At the PBE+D3(BJ) level, CdI2-type MgI2 (P-3m1) (+2.4% biaxial strain in the (0001) plane) shows a calculated smallest direct gap of 3.399 eV.
At the LDA+U level, SnCu₄SiO₈ (I-4) shows a maximum atom-resolved spin moment of 0.714 μB.
According to DFT (PBEsol), LaSmSb₂Te₂ (P4mm) (-1.5% biaxial strain in the (100) plane) has a magnetic moment per atom of 0.87 μB per atom.
According to HSE06@PBE, greenockite (cadmium sulphide) (-1% biaxial strain in the (10-10) plane) has a calculated smallest direct gap of 2.129 eV. Experiment gives unstrained CdS (P63mc) a band gap of 2.53 eV (298 K).
At the HSE06@PBE level, Na₃OCl (Pm-3m) (-1% biaxial strain in the (111) plane) shows a calculated VBM–CBM gap of 3.70 eV.
At the r2SCAN meta-GGA level, CrPd₂AgO₄ (C2/c) shows a magnetic moment per atom of 0.12 μB per atom.
According to r2SCAN meta-GGA, TaMo3 (R-3m) has a lattice constant a of 8.982 Å, a lattice parameter c of 2.781 Å, a density of 12.02 g/cm^3 and a mean nearest-neighbor separation of 2.754 Å.
According to DFT (PBEsol), LN (Amm2) has a heat of formation of -2.58 eV/atom. Measurements on LiNbO3 (rhombohedral, R3c) find a formation enthalpy of -1342 kJ/mol (powder, 298 K, oxide melt solution calorimetry with thermochemical cycle).
At the MACE-MPA-0 (machine-learned potential) level, BAl₃Sb₂As₂ (Amm2) shows a lowest Γ-point phonon frequency excluding acoustic modes (imaginary reported as negative) of 44.46 cm^-1.
According to optB88-vdW, Al₃In₂BN₆ (P3m1) (remark: doubtful: the gap is so narrow that the bands may be inverted) has a directionally averaged hole effective mass (harmonic mean) of 0.553 mₑ.
At the r2SCAN+rVV10 level, Na₂Ba₂CS (P-6m2) shows a calculated smallest direct gap of 0.630 eV.
According to DFT (PBEsol), TiZr₂HfO₈ (C222) has a CBM effective mass of 0.83 mₑ.